Simulation summary

hexagonal lead zinc sulfide (PbZnS2) in P-6m2 by r²SCAN+rVV10 -> theoretical Eg^dir 0.677 eV
zinc-blende ScN by PET-MAD-S 1.6 (machine-learned potential) -> average volume per atom 14 A^3/atom; vs measured: ScN (Fm-3m): volume = 10.94 Å³/atom (diffraction)